Calculated properties

BaLiP (P63/mmc) by SCAN+rVV10 → E_form -1.1 eV atom⁻¹
potassium pentachlorooxomolybdate(V) (I4mm), under uniaxial strain of -3% in the [100] direction, other dimensions fixed by PBEsol+DMFT → theoretical electronic band gap 0.5 eV
SnAg₂MgS₄ (I4̄2m) by HSE06 hybrid DFT → theoretical min. direct gap 1.671 eV, harmonic mean of the directional hole effective masses 0.525 mₑ
tetragonal perovskite barium metatitanate, +1.2% uniaxial strain parallel to [110] by DFT-LDA → E(ε) − E(0) 1.584 meV per atom, uniaxial stress (+ tensile, − compressive) 3.513 GPa
Ge₃ZrO₈ (P4̄2m) by HSE06 hybrid DFT → theoretical electronic band gap 3.5 eV
HfTa2Fe3 (P4/mmm), on the lattice of NbTa2Fe3 by TPSS → density of states within about 0.2 eV of the Fermi energy 0.719 states/eV per atom, spin polarization P close to the Fermi level 68.15 %, max. atomic spin moment m_s 1.057 μB
Rh₃W (P6₃/mmc) by PET-MAD-S 1.6 (machine-learned potential) → K_0 246 GPa
AlHf₂C MAX phase (P6₃/mmc) by r²SCAN+SOC → density of states within about 0.2 eV of the Fermi energy 0.272 states/eV per atom
NbMn₂CuO₆ (R3) by HSE06 hybrid DFT → K_0 125 GPa
Ba₃GeO (Pm3̄m) by r2SCAN meta-GGA → K_0 42 GPa
InCoTiHf (P4mm), +2% uniaxial strain parallel to [110] by PBEsol+DMFT → largest persistent d-electron local moment in the paramagnet 0.404 μB, largest instantaneous d-electron local moment 1.643 μB, effective mass enhancement 1.338
C₂₉H₂₃OP (Cc), external pressure of 1 GPa by rVV10 (remark: doubtful) → m_e* 6.26 mₑ
Hf2Ti2IrCu (P4/mmm), -2.4% biaxial strain in the (001) plane by PET-OMat-S (machine-learned potential) → E(ε) − E(0) 10.21 meV per atom, average in-plane stress (tensile positive) -4.157 GPa
Rh₂SrO₆ (P3̄1m) by HSE06 hybrid DFT (remark: doubtful) → E_form -1.1 eV atom⁻¹
Ruddlesden-Popper dibarium stannate (I4/mmm), under uniaxial strain of +2% in the [110] direction, other dimensions fixed by r2SCAN meta-GGA → strong-absorption edge at α = 10 × 10⁴ cm⁻¹ 4.453 eV, R(589 nm) 11.93 %, n(589 nm) 2.055, k (589 nm) 0.000, n(193 nm) 2.419, k (193 nm) 0.921
Al₄Co₅Ta (P4/mmm), external pressure of 3 GPa by r2SCAN meta-GGA → V/N 12 Å3/atom
BiScPb₂O₆ (Fm3̄m) by TM → V/N 14 Å3/atom
NiBa₂F₆ (P3̄m1) by GGA-PBEsol → total magnetic moment per atom 0.2 μB/atom
In₅AlSb₆ (P31m) by GGA-PBEsol → V/N 34 Å3/atom
KInF3 (R3) by HSE06 hybrid DFT → E_form -2.6 eV atom⁻¹
hexaindium heptasulfide (P2₁/m) by r2SCAN meta-GGA → a 9.170 Å, lattice parameter b 3.909 Å, lattice constant c 17.37 Å, density 4.979 g/cm3, mean nearest-neighbour (NN) spacing 2.606 Å, β (conventional cell) 101.9 deg; vs measured: a = 9.088 Å (on the paper's own axes)
La₆C₂InSb (Fm3̄m) by GGA-PBEsol → E_form -0.5 eV atom⁻¹
silver(I) sulfite (P2₁/c) by GGA-PBEsol → E_form -0.7 eV atom⁻¹; vs measured: formation enthalpy = -490.8 kJ/mol (compiled table of standard values)
CoRu₅Nb₂ (Pmmm) by PET-OMat-S (machine-learned potential) → V/N 14 Å3/atom